DFT results

Crystal, Symmetry, Case, Functional, Remark, Result, experimental value
AlBN2, Cm, "neutral V_B defect, relative to the pure elements, supercell of 32 atoms", MS2, doubtful: it includes the strain energy of another functional's geometry, energy of formation 7.30 eV, -
In2BiTe3, P-3m1, -, DFT (PBEsol), -, E_f -0.24 eV atom⁻¹, -
ordered Ge0.5Si0.5O2, C2, "neutral V_Si defect, relative to the pure elements, supercell of 36 atoms", DFT (r2SCAN), -, energy of formation 15.26 eV, -
CoNi6, C2/m, -, DFT (LDA), -, "near-Fermi-level density of states (DOS, window half-width ≈ 0.2 eV) 1.369 states/eV per atom; spin polarisation near the Fermi level -75.21 %; largest on-site spin moment 1.671 μ_B", -
ZrTiPt2Si2, Pmn21, -, DFT (r2SCAN), -, cell length a 3.856 Å; lattice constant b 6.505 Å; c 7.460 Å; calculated density 10.39 g/cm³; mean nearest-neighbor separation 2.521 Å; shortest interatomic distance d_min 2.423 Å, -
D022 VAl3, I4/mmm, "Si substituting for Al (site 1 of 2), 1 in 27", DFT (PBE), -, ΔE_sub 0.24 eV, -
CdZn5Te3Se3, Cm, -, DFT (LDA), -, hole effective mass mh* harmonically averaged over directions 0.208 m_0, -
(1 0 0) Hg5S2Se2Te surface, Imm2, thickness t = 6.5 Å, DFT (PBEsol), -, specific surface energy 0.23 J/m^2, -
In2GaSb3, Cm, "Te substituting for Sb (next to 2 Ga and 2 In), 1 in 15", PBE+D3, doubtful: it includes the strain energy of another functional's geometry, ΔE_sub -0.30 eV, -
rock-salt KCl, Fm-3m, "neutral K vacancy, 32-atom cell, Cl-rich", SevenNet-0 (machine-learned potential), -, energy of formation -0.63 eV, -
CdZnCl4, C2/m, "sheet, 1 layer", HSE06@PBE, -, calculated bandgap energy 5.43 eV, -
tungsten telluride (WTe2), -, "neutral W_Te defect in a sheet, supercell size: 36 atoms", DFT (PBEsol), -, workfunction 3.96 eV, -
(1 0 0) NbMo surface, Cmmm, thickness t = 11.3 Å, WC, -, "near-Fermi-level density of states (DOS, window half-width ≈ 0.2 eV) 1.294 states/eV per atom", -
beta-Sn3N4, P63/m, "(10-10) surface, 7.6 Å film", DFT (PBEsol), -, workfunction 5.93 eV, -
PdAg3, -, "(100) film, about 10 Å thick, with Cd for the outermost Pd", DFT (r2SCAN), -, "near-Fermi-level density of states (DOS, window half-width ≈ 0.2 eV) 0.334 states/eV per atom", -
α-molybdic oxide, Pnma, "free-standing 2D crystal, thickness 1 layer", DFT (PBEsol), -, CBM depth below vacuum 6.59 eV, MoO3 (Pnma): electron affinity 6.4 eV
RbGaF4, -, "thin (100)-oriented layer, ≈7-Å-thick layer with the outermost F substituted by Cl, indices in the ordered crystal's lattice basis", DFT (LDA), doubtful, CBM depth below vacuum 3.25 eV, -
(0 1 0) ordered Sn0.5Ge0.5O2 surface, Cmmm, thickness t = 13.1 Å, HSE06@PBE, -, calculated minimum direct band gap 2.583 eV, -
ferrous selenide (FeSe), -, "thin (10-10)-oriented layer, approximately 10 Å thick, with S on the outermost Se sites", DFT (PBE), -, workfunction 5.13 eV, -
Ga3Al4P7, R3m, "Pb_Ga defect (site 3 of 3), substitution level 1/9", DFT (PBEsol), doubtful, total spin moment per cell 0.249 μ_B; largest on-site spin moment 0.026 μ_B, -
thorium orthosilicate (ThSiO4), I41/amd, "(1 1 0) surface plane, thickness t = 10.1 Å", r²SCAN+D4, -, ionization potential (IP) 7.27 eV, -
RuIrSi2, -, "(110) film, about 15 Å thick, with Ni for the outermost Ru", DFT (r2SCAN), -, workfunction 4.92 eV, -
HfNbCN, P4/mmm, -, PET-OMat-S (machine-learned potential), -, G_Hill 143.9 GPa; VRH Young's modulus 365.4 GPa; c11 483.1 GPa; c12 230.0 GPa; c13 116.2 GPa; c33 495.8 GPa, -
ordered Hf0.5Ti0.5Si, -, "thin (100)-oriented layer, thickness: approx. 7 Å, indexing: ordered cell", revPBE, -, "near-Fermi-level density of states (DOS, window half-width ≈ 0.2 eV) 0.581 states/eV per atom", -
Mo3SeS5, -, free-standing 2D crystal, DFT (PBE), -, mean nearest-neighbor separation 2.426 Å; height difference Δz between the highest and lowest atoms 3.290 Å; cell length a 5.550 Å; average distance d_avg from S to the 3 nearest atoms 2.412 Å; average distance d_avg from Se to the 3 nearest atoms 2.543 Å, -
calcium chloride (CaCl2), Fm-3m, "(1 1 0) surface plane, thickness t = 11.7 Å", r²SCAN+D3(BJ), -, ionization potential (IP) 6.47 eV, -
B2NP, R3m, "Se_P defect, substitution level 1/7", DFT (PBEsol), -, "cell length a 2.897 Å; c 14.55 Å; doped-site bond distance d_avg, averaged over the 4 nearest neighbours 1.983 Å; relative variation of the volume per atom 1.177 %", -
Fe2PtPd, I4/mmm, "neutral Pd vacancy, 32-atom cell, from the pure elements", SevenNet-l3i5 (machine-learned potential), -, energy of formation 1.94 eV, -
MnFe2Co2, C2/m, "(001) surface, 13.6 Å film", MEAM (force field), -, specific surface energy 2.18 J/m^2, -
BiSbSe2Te, -, free-standing 2D crystal, DFT (PBEsol), -, ionization potential (IP) 5.59 eV, -
ZrTi3Mo4Si8, C2, "neutral Ti_Mo defect (next to 6 Si), supercell size: 32 atoms", DFT (PBEsol), -, "near-Fermi-level density of states (DOS, window half-width ≈ 0.4 eV) 0.641 states/eV per atom", -
Z-phase NbCrN, -, -, DFT (PBE), -, cell length a 3.022 Å; c 7.366 Å, "a = 3.037, c = 7.391 Å (diffraction)"